Calculated properties

## PbSn2ZnS4 [No. 8], +1.5% biaxial strain in the (100) plane
r2SCAN results
remark: without LO-TO splitting
top zone-centre optical mode: 320 1/cm

## Ga4GeSb2Se [No. 121]
SevenNet-0 (machine-learned potential) results
remark: without LO-TO splitting
top zone-centre optical mode: 203 1/cm

## In2Al5Sb4As3 [No. 160]
r2SCAN results
remark: without LO-TO splitting
top zone-centre optical mode: 369 1/cm

## ZrNbV2Ge2 [No. 99]
PET-OMAD-S (machine-learned potential) results
remark: without LO-TO splitting
top zone-centre optical mode: 301 1/cm

## SrCaYAgSe4 [No. 10], +1.6% biaxial strain in the (001) plane, other dimensions held
r2SCAN results
remark: without LO-TO splitting
top zone-centre optical mode: 219 1/cm

## ordered Mg0.5Hg0.25Zn0.25S [No. 115]
PET-MAD-S 1.6 (machine-learned potential) results
remark: without LO-TO splitting
top zone-centre optical mode: 399 1/cm

## Ti6HfSiC4 [No. 187]
HSE06 results
remark: without LO-TO splitting
top zone-centre optical mode: 685 1/cm

## ordered BaMgSe0.5S1.5 [No. 25], -1% uniaxial strain along [001]
PBEsol results
remark: without LO-TO splitting
top zone-centre optical mode: 340 1/cm

## low quartz (SiO2), -2% biaxial strain in the (0001) plane
PBEsol results
remark: without LO-TO splitting
top zone-centre optical mode: 1130 1/cm
lab value: unstrained SiO2 (P3221): highest zone-centre phonon = 1157 cm⁻¹ (1.5 K, infrared reflectivity fit)

## ZnGa6SiN8 [P-42m]
r2SCAN results
remark: without LO-TO splitting
top zone-centre optical mode: 816 1/cm

## VCo3Se4 [No. 215]
PBEsol results
remark: without LO-TO splitting
top zone-centre optical mode: 360 1/cm

## Mg2NiCu [No. 225]
PBEsol results
remark: without LO-TO splitting
top zone-centre optical mode: 305 1/cm

## Zr2MoB6 [No. 191]
PBEsol results
remark: without LO-TO splitting
top zone-centre optical mode: 870 1/cm

## Ba2CaAl [No. 123]
PBEsol results
remark: without LO-TO splitting
top zone-centre optical mode: 176 1/cm

## Sc3Se2S2 [No. 12], +2% biaxial strain in the (001) plane
MACE-MPA-0 (machine-learned potential) results
remark: without LO-TO splitting
top zone-centre optical mode: 264 1/cm

## TaAuCuZn [No. 216]
PBEsol results
remark: without LO-TO splitting
top zone-centre optical mode: 160 1/cm

## NiAgBi4 [No. 123]
LDA results
remark: without LO-TO splitting
top zone-centre optical mode: 119 1/cm

## CaZnSn [No. 216]
HSE06 results
remark: without LO-TO splitting
top zone-centre optical mode: 203 1/cm

## ordered RbAl0.25Ga0.75Si0.5Ge0.5 [No. 44], +2.4% uniaxial strain along [001]
r2SCAN results
remark: without LO-TO splitting
top zone-centre optical mode: 425 1/cm

## SnBi3 [No. 25]
HSE06 results
remark: without LO-TO splitting
top zone-centre optical mode: 98 1/cm

## HgZn4SSe4 [R3m], +1% biaxial strain in the (10-10) plane
PBEsol results
remark: without LO-TO splitting
top zone-centre optical mode: 308 1/cm

## BaY [No. 65]
HSE06 results
remark: without LO-TO splitting
top zone-centre optical mode: 94 1/cm

## VCo3S4 [No. 215], on the lattice of VCo3Se4
HSE06 results
remark: without LO-TO splitting
top zone-centre optical mode: 464 1/cm

## SrCdWMoO8 [No. 82]
HSE06 results
remark: without LO-TO splitting
top zone-centre optical mode: 938 1/cm